Task: estimate the DFT (PBE) result for SrCuBi (#194).
Answer: mean atomic volume 28.3 Å^3/atom

Q: What does HSE06 hybrid DFT give for CuAu-ordered copper aluminum selenide (#115)?
A: The energy relative to the most stable decomposition products is 15 meV atom⁻¹.

Task: estimate the r2SCAN meta-GGA result for Tl2CuBeF6 (#11).
Answer: ΔE_f -2.35 eV/atom

Q: What does r2SCAN meta-GGA give for ReOs2 (Pnma)?
A: The mean atomic volume is 14.2 Å^3/atom.

Q: What does HSE06 with spin-orbit coupling give for Cs2NiAs2 (#63)?
A: The computed electronic band gap is 1.57 eV.

Task: estimate the r2SCAN+rVV10 result for cobalt phosphoselenide (#198).
Answer: ΔE_f -0.47 eV/atom

Task: estimate the HSEsol result for CsTlWO4 (#62).
Answer: ΔE_f -1.89 eV/atom

Task: estimate the r2SCAN meta-GGA result for Pd2CuSi (#63).
Answer: mean atomic volume 13.5 Å^3/atom

Q: What does r2SCAN+U+rVV10 give for chromic fluoride (#214)?
A: The computed minimum vertical gap between the valence and conduction bands is 3.71 eV.

Q: What does HSE06 hybrid DFT give for mercury diiodide (#12)?
A: The computed minimum vertical gap between the valence and conduction bands is 3.14 eV.
As measured, HgI2 (tetragonal, P42/nmc) has a band gap of 2.13 eV (298 K).

Task: estimate the r2SCAN+U result for Cr5F13 (#11).
Answer: mean atomic volume 12.4 Å^3/atom

Q: What does r2SCAN meta-GGA give for CaNi2PtO6 (#5)?
A: The mean atomic volume is 12.2 Å^3/atom.

Q: What does HSE06 hybrid DFT give for Mg2BN2H (#12)?
A: The computed electronic band gap is 4.35 eV.

Q: What does HSE06 hybrid DFT give for PbHgF6 (#148)?
A: The computed minimum vertical gap between the valence and conduction bands is 3.11 eV.

Task: estimate the r2SCAN meta-GGA result for magnesium tetraphosphide (#15).
Answer: high-frequency dielectric constant ε_∞ (r2SCAN) 9.15

Task: estimate the r2SCAN+rVV10 result for LiFeScS3 (#161).
Answer: largest local moment 3.39 μB, saturation magnetisation μ_0M_s 0.00 T and magnetic energy difference ΔE = E_other − E_FM (lowest-energy other order) -105 meV per magnetic atom

Q: What does r2SCAN meta-GGA give for Y2IrSi3 (#191)?
A: The magnetic moment is 0.00 Bohr magnetons per atom.

Task: estimate the r2SCAN meta-GGA result for NaSiBO4 (I-4).
Answer: mean atomic volume 10.7 Å^3/atom
Experiment gives NaSiBO4 (P63) a volume of 10.25 Å³/atom (diffraction).

Task: estimate the r2SCAN meta-GGA result for Ni2Mn3O8 (#12).
Answer: largest local moment 2.47 μB, saturation magnetisation μ_0M_s 0.46 T and magnetic energy difference ΔE = E_other − E_FM (lowest-energy other order) -91 meV per magnetic atom

Task: estimate the r2SCAN meta-GGA result for Li2Pd2Bi (R-3m).
Answer: ΔE_f -0.44 eV/atom

Task: estimate the r2SCAN+U result for Rb3Co2O5 (#40).
Answer: mean atomic volume 19.9 Å^3/atom

Task: estimate the PBEsol+DMFT at 600 K with a fixed double counting, paramagnetic result for ReCo2Pd2 (#194) (double counting: fixed, kelvin: 600).
Answer: energy gap from paramagnetic DMFT 0.0 eV, DMFT mass enhancement 1.8, linear specific-heat coefficient γ (DMFT, per f.u.) 24.9 mJ/(mol K²), DMFT long-time local moment along one axis in the paramagnetic state, maximum over sites 0.7 μB and largest DMFT instantaneous local moment m_inst along the spin quantisation axis 1.63 μB

Q: What does r2SCAN+D4 give for BiIrSe3 (#62)?
A: The mean atomic volume is 23.1 Å^3/atom.

Q: What does constrained RPA (on PBEsol's bands without spin) give for Ba2CuZrO5 (#123)?
A: The cRPA Hubbard U for the frontier d bands is 3.1 eV, the U/W (cRPA, frontier d bands) is 2.85 and the ratio of the intersite electron-transfer energy cost to the hopping-induced orbital broadening is 3.15.